Computed values

r²SCAN predicts that ZrSiC₂ [P6₃mc, no. 186] has a volume of 13.3 A^3/atom. In experiments on unstrained Si (Fd-3m), the volume is 20.02 Å³/atom (298 K, diffraction). SCC-DFTB (tight binding) gives hexagonal diamond Si [P6₃/mmc, no. 194] ((11-20) biaxial strain, ε = +2%) a volume of 21.0 A^3/atom. PBEsol predicts that cubic ZnO₂ ((110) biaxial strain, ε = +1%) has a volume of 9.7 A^3/atom. PBEsol gives Ga₃Al₂N₄Sb [R3m, no. 160] a volume of 13.8 A^3/atom. HISS predicts that Mg₂OS [I-42d, no. 122] has a volume of 16.2 A^3/atom. PET-MAD-S 1.6 (machine-learned potential) predicts that NaIn₂BiI₆ [R3, no. 146] has a volume of 43.5 A^3/atom. PBEsol gives KMgPCl₆ [P312, no. 149] a volume of 26.9 A^3/atom. HSE06 predicts that TiTa₂C₂ [Immm, no. 71] has a volume of 12.6 A^3/atom. LDA predicts that YTiSi [P4/nmm, no. 129] has a volume of 19.4 A^3/atom. PBEsol gives LaYV2O8 [I-4m2] a volume of 14.0 A^3/atom. HSE06 predicts that Ti₄PN₂S [P-6m2, no. 187] has a volume of 11.9 A^3/atom. AM05 predicts that Ag₇Al [Fm-3m, no. 225] has a volume of 16.4 A^3/atom.